Calculated properties

## orthorhombic KV4O10 (Cmcm, no. 63), (021) slab, outermost layer 2 O (out of 3 O), subsurface V
DFT-r2SCAN results
WF: 5.05 eV

## InGaZnO4 (P2/m), Al on Ga's site next to a vacancy of In, an ordered alloy
PBE0 results
remark: the host may rearrange around Al_Ga–v_In(0); Al_Ga–v_In(-2) can rearrange into a lower defect; Al_Ga–v_In can rearrange into a lower defect
(0/2-) CTL above the VBM: 1.77 eV

## tetragonal SrZrO3 (I4/mcm), O vacancy, site 4a at 0 0 0.25
r²SCAN with HSE06 band edges results
remark: further charges may be stable; The perfect crystal gains by a distortion that a defect or a carrier set off in another calculation, so it is probably unstable at 0 K, and these numbers are for the undistorted form
zero-phonon transition energy for hole capture by the q = +1 defect: 3.68 eV
relaxation energy for hole capture in charge state +1: 1.26 eV
mean phonon energy ħω for hole capture at q = +1: 50 meV
lower limit of the Huang-Rhys parameter for hole capture at q = +1: 25.2
classical energy barrier for hole capture by multiphonon emission at charge +1: 1.15 eV
vertical emission energy for radiative hole capture by the +1 state: 2.41 eV

## tetragonal Ba3Y2O6 (I4/mmm, no. 139), F_O, 8g site at (0, 0.5, 0.08)
DFT-HSE06 results
remark: further charges may be stable
(+/0) CTL above the VBM: 3.74 eV
donor ionization energy (+/0): 0.24 eV

## orthorhombic K2AuSb (Cmcm, no. 63), (110) slab, outermost layer a half-occupied layer of K, subsurface Sb, from the bulk band edges
DFT-HSE06 results
ionization potential: 2.75 eV

## monoclinic Cu2CdGeSe3S (Cm, no. 8), (001) slab, outermost layer a half-occupied layer of Cu, subsurface 2 Se and, on the other side, outermost layer a half-occupied layer of Cu, subsurface SeS
DFT-r2SCAN results
surface energy γ̄ (mean of top and bottom surfaces): 0.32 J m⁻²
average isotropic surface stress (positive = tensile): 0.1 N/m

## tetragonal C12H16AgBF4N4O2 (P-4, no. 81), (111) slab, outermost layer a half-occupied layer of H, subsurface 2 H, a half-occupied layer of C, CN (out of CH2N), H, C (out of CN) and H, from the bulk band edges
r²SCAN+rVV10 results
CBM depth below vacuum: 1.46 eV

## monoclinic Na3Tm2InSe6 (C2/m, no. 12), V_Tm
DFT-HSE06 results
remark: 4f levels left out
(3+/+) CTL above the VBM: 0.42 eV
(3+/+) CTL below the CBM: 1.78 eV

## Cu2O (Pn-3m), interstitial H
DFT-HSE06 results
remark: the host may rearrange around H_i(-1); shallow levels aren't counted
lowest stable net charge: -1 e

## Ca2PdGa (R3m), neutral Ca vacancy, site 3a at 0 0 0, Ca-rich
r²SCAN+rVV10 results
formation energy of the unrelaxed defect: 2.25 eV

## pyrite platinum diphosphide, V_P
r²SCAN with HSE06 band edges results
(+/0) CTL above the VBM: 0.55 eV
donor ionization energy (+/0): 1.13 eV
acceptor ionization energy (0/-): 0.89 eV
(0/-) CTL below the CBM: 0.79 eV
(-/2-) CTL above the VBM: 1.19 eV
(-/2-) CTL below the CBM: 0.50 eV

## Ga1.25Y0.75O3 (C2/m, no. 12), statistically disordered mixed crystal
DFT-HSE06 results
remark: The cell didn't keep the structure that is given, since its atoms moved up to 1.2 Å from their sites, so its values are those of a distorted form
calculated bandgap: 4.05 eV
expt.: undoped Ga1.25Y0.75O3 (Ia-3d): optical gap = 5.5 eV (295 K, absorption onset)